the (110) Cu2HgSiSe2Te2 surface in Fmm2, #42 (film thickness 5.9 Å) was studied in HISS, where its computed energy gap equals 0.88 eV. Within HSE, the (100) RhPt8Pd2 surface in C2/m, #12 (film thickness 13.6 Å) is found to have a computed energy gap of 0.00 eV. In the lab, bulk La2O3 (P-3m1) shows a band gap of 5.4 eV (single crystal, optical absorption edge). the (0001) lanthanum(III) oxide surface in R-3c, #167 (film thickness 5.1 Å) was studied in HISS+SOC, where its computed energy gap equals 3.71 eV. Within r²SCAN, the (100) ZrNi2Cu surface in I4/mmm, #139 (film thickness 5.7 Å) is found to have a computed energy gap of 0.00 eV.